formula; symmetry; system; experiment; functional; remark; result
BiYO3; P3m1; (11-20) surface, 7.5 Å film; BiYO3 (defective fluorite-type cubic, Fm-3m): smallest direct gap 3.6 eV (film, spectroscopic ellipsometry and optical transmission); HSE06@PBE; -; calculated direct band gap 3.907 eV
1T-HfSe2; -; 2D form, thickness 1 layer; -; PBE+rVV10L; doubtful: it includes the strain energy of another functional's geometry; formation enthalpy -1.3 eV per atom